When Cd3Zn2SeS3Te in Cm is calculated with optB88-vdW, the calculated Eg is 0.32 eV.
We ran HSE06+D3(BJ) on 1T-hafnium disulfide (+1% isotropic strain within the (0001) plane) and found that its calculated Eg is 1.61 eV. In the lab, unstrained HfS2 (1T, CdI2-type, P-3m1) shows a band gap of 1.99 eV (300 K, optical absorption).
When HfFe5 in F-43m is calculated with PBEsol, the calculated Eg is 0.00 eV.
When Pb4CdSTe4 in R-3m (under biaxial strain of +1.6% in the (0001) plane, other dimensions fixed) is calculated with DD-r2SCANH, the calculated Eg is 1.01 eV.